DFT-r2SCAN gives Zr3O (R-3c) a length of lattice vector a of 5.657 angstrom, a lattice parameter c of 15.58 angstrom, a D_calc of 6.684 g/cm3, an average nearest-neighbor distance ⟨d_NN⟩ of 2.270 angstrom and a min. internuclear distance of 2.270 angstrom. When Zr3O (R-3c) is measured, a = 5.63, c = 15.592 Å (diffraction). DFT-r2SCAN predicts that hafnium nickel silicide (HfNi2Si2) (No. 139) has a length of lattice vector a of 3.727 angstrom and a lattice parameter c of 9.607 angstrom. DFT-HSE06 gives CaMo2O4 (Imma) a length of lattice vector a of 6.814 angstrom and a lattice parameter c of 7.330 angstrom. DFT-PBEsol predicts that AlGa5P4As2 (No. 8) has a length of lattice vector a of 6.746 angstrom, a b of 3.909 angstrom, a lattice parameter c of 19.10 angstrom, a D_calc of 4.282 g/cm3, an average nearest-neighbor distance ⟨d_NN⟩ of 2.371 angstrom and a mean separation ⟨d⟩ between aluminum and its 4 closest neighbors of 2.376 angstrom. DFT-r2SCAN predicts that Nb2CN (Cmc21) has a length of lattice vector a of 5.723 angstrom, a b of 6.003 angstrom and a lattice parameter c of 5.206 angstrom. DFT-r2SCAN gives the Pt-Ag compound Pt2Ag (No. 164) a length of lattice vector a of 2.769 angstrom, a lattice parameter c of 7.121 angstrom, a D_calc of 17.49 g/cm3, an average nearest-neighbor distance ⟨d_NN⟩ of 2.769 angstrom and a min. internuclear distance of 2.769 angstrom. DFT-r2SCAN predicts that vanadium boride (V3B2) (No. 127) has a length of lattice vector a of 5.706 angstrom, a lattice parameter c of 3.011 angstrom, a D_calc of 5.911 g/cm3, an average nearest-neighbor distance ⟨d_NN⟩ of 2.083 angstrom and a min. internuclear distance of 1.787 angstrom. In experiments on it, a = 5.745, c = 3.032 Å (D5a, tetragonal) and the density is 5.75 g/cm³ (tetragonal, theoretical density). DFT-PBEsol gives Ru_Fe in MnFeIr2Co2Ga2 (No. 115) (1/4 substitution) a length of lattice vector a of 4.151 angstrom, a lattice parameter c of 5.873 angstrom, an average distance from the dopant site to its 8 nearest neighbors of 2.561 angstrom and a lattice volume change on a per-atom basis of 0.966 %. DFT-PBEsol predicts that manganese nickel silicide (Mn2Ni5Si) (No. 55) has a length of lattice vector a of 4.951 angstrom, a b of 9.817 angstrom and a lattice parameter c of 3.625 angstrom. DFT-r2SCAN gives lanthanum iridium telluride (La6IrTe2) (No. 157) a length of lattice vector a of 8.854 angstrom and a lattice parameter c of 4.094 angstrom. DFT-r2SCAN predicts that the Zr-Au-In compound ZrAuIn (No. 216) has a length of lattice vector a of 6.468 angstrom. DFT-r2SCAN predicts that scandium zirconium tin carbide (ScZrSnC) (No. 187) has a length of lattice vector a of 3.373 angstrom and a lattice parameter c of 14.72 angstrom. DFT-PBEsol predicts that Al_Fe in Fe-Ni-Ag compound FeNi6Ag (No. 123) (1/4 substitution) has a length of lattice vector a of 3.563 angstrom, a lattice parameter c of 7.114 angstrom, an average distance from the dopant site to its 12 nearest neighbors of 2.486 angstrom and a lattice volume change on a per-atom basis of 0.326 %. DFT-r2SCAN predicts that Ta-site vanadium (next to 2 Mo, 2 Ta and 4 W) in Ta-W-Mo compound Ta3W3Mo2 (No. 38) (1/12 substitution) has a length of lattice vector a of 4.521 angstrom, a b of 9.046 angstrom, a lattice parameter c of 6.385 angstrom, an average distance from the dopant site to its 8 nearest neighbors of 2.734 angstrom and a lattice volume change on a per-atom basis of -0.804 %. DFT-HSE06 gives MgHN (No. 40) a length of lattice vector a of 5.530 angstrom, a b of 4.566 angstrom, a lattice parameter c of 4.529 angstrom, a D_calc of 2.284 g/cm3, an average nearest-neighbor distance ⟨d_NN⟩ of 1.394 angstrom and a min. internuclear distance of 1.031 angstrom. DFT-r2SCAN gives Nb_Mo in ordered W0.875Mo0.125 (No. 166) (1/4 substitution) a length of lattice vector a of 8.972 angstrom, a lattice parameter c of 10.99 angstrom, an average distance from the dopant site to its 8 nearest neighbors of 2.763 angstrom and a lattice volume change on a per-atom basis of 0.365 %. DFT-r2SCAN gives O_N in titanium zinc nitride (Ti3ZnN) (No. 194) (1/6 substitution) a length of lattice vector a of 5.684 angstrom, a lattice parameter c of 4.871 angstrom, an average distance from the dopant site to its 6 nearest neighbors of 2.070 angstrom and a lattice volume change on a per-atom basis of -0.063 %. DFT-r2SCAN gives Cu_Ni in η-Ti4Ni2O (1/8 substitution) a length of lattice vector a of 11.30 angstrom, an average distance from the dopant site to its 12 nearest neighbors of 2.693 angstrom and a lattice volume change on a per-atom basis of 0.415 %. DFT-r2SCAN predicts that W substituting for Rh in L12 TaRh3 (Pm-3m) (1 in 24) has a length of lattice vector a of 3.873 angstrom, an average distance from the dopant site to its 12 nearest neighbors of 2.747 angstrom and a lattice volume change on a per-atom basis of 0.679 %. DFT-r2SCAN predicts that Rh3Zn (I4/mmm) has a length of lattice vector a of 3.790 angstrom and a lattice parameter c of 7.566 angstrom. DFT-r2SCAN gives a sheet of Hf5S7Se3 a length of lattice vector a of 3.692 angstrom, a b of 16.05 angstrom and a vertical height h between the lowest and highest atoms of 3.265 angstrom. DFT-r2SCAN predicts that Hg substituting for Al in Ca4Al6O13 (I-43m) (1 in 12) has a length of lattice vector a of 8.797 angstrom, an average distance from the dopant site to its 4 nearest neighbors of 2.185 angstrom and a lattice volume change on a per-atom basis of -0.408 %. DFT-PBEsol predicts that Mg substituting for Ni in Ni2InO4 (I41/amd) (1 in 8) has a length of lattice vector a of 5.995 angstrom, a lattice parameter c of 8.446 angstrom, an average distance from the dopant site to its 6 nearest neighbors of 2.065 angstrom and a lattice volume change on a per-atom basis of 0.414 %. DFT-HSE06 gives Se_Cl in BaVO3Cl (No. 62) (1/8 substitution) a length of lattice vector a of 10.60 angstrom, a b of 5.259 angstrom, a lattice parameter c of 7.469 angstrom, an average distance from the dopant site to its 6 nearest neighbors of 3.148 angstrom and a lattice volume change on a per-atom basis of 0.897 %. DFT-r2SCAN gives Ga_Zn (site 1 of 2) in magnesium cadmium zinc oxide (MgCdZn4O6) (No. 143) (1/12 substitution) a length of lattice vector a of 5.723 angstrom, a lattice parameter c of 5.295 angstrom, an average distance from the dopant site to its 4 nearest neighbors of 1.884 angstrom and a lattice volume change on a per-atom basis of 0.547 %. DFT-r2SCAN predicts that Li_B (site 2 of 4) in β-B3Si (1/48 substitution) has a length of lattice vector a of 8.336 angstrom, a b of 12.70 angstrom, a lattice parameter c of 6.203 angstrom, an average distance from the dopant site to its 6 nearest neighbors of 2.298 angstrom and a lattice volume change on a per-atom basis of 0.753 %. DFT-HSE06 gives AgIn2PSe2 (I-4m2) a length of lattice vector a of 4.202 angstrom and a lattice parameter c of 18.61 angstrom. r²SCAN+D3(BJ) gives Bi_Nb (6-fold site) in Nb2W2S7Te (No. 8) (1/8 substitution) a length of lattice vector a of 26.01 angstrom, a b of 3.269 angstrom, a lattice parameter c of 5.807 angstrom, an average distance from the dopant site to its 6 nearest neighbors of 2.701 angstrom and a lattice volume change on a per-atom basis of 2.358 %. DFT-r2SCAN predicts that Sb_B in Mg3BN3 (No. 123) (1/8 substitution) has a length of lattice vector a of 3.109 angstrom, a lattice parameter c of 7.950 angstrom, an average distance from the dopant site to its 2 nearest neighbors of 1.968 angstrom and a lattice volume change on a per-atom basis of 2.947 %. DFT-HSE06 predicts that P substituting for N (site 3 of 7) in ScGa3Al3N7 (Cm) (1 in 21) has a length of lattice vector a of 10.65 angstrom, a b of 3.212 angstrom, a lattice parameter c of 9.641 angstrom, an average distance from the dopant site to its 4 nearest neighbors of 2.222 angstrom and a lattice volume change on a per-atom basis of 3.378 %. DFT-r2SCAN gives Li substituting for Mg in MgPt2Ga (I4/mmm) (1 in 8) a length of lattice vector a of 4.055 angstrom, a lattice parameter c of 7.191 angstrom, an average distance from the dopant site to its 12 nearest neighbors of 2.731 angstrom and a lattice volume change on a per-atom basis of -1.008 %. DFT-r2SCAN predicts that chalcopyrite CdSnP2 has a length of lattice vector a of 5.933 angstrom, a lattice parameter c of 11.60 angstrom, a D_calc of 4.769 g/cm3, an average nearest-neighbor distance ⟨d_NN⟩ of 2.536 angstrom and a mean separation ⟨d⟩ between tin and its 4 closest neighbors of 2.522 angstrom. Experimentally, it has a = 5.9, c = 11.518 Å (chalcopyrite, 298 K) and a density of 4.86 g/cm³ (chalcopyrite, from lattice constants).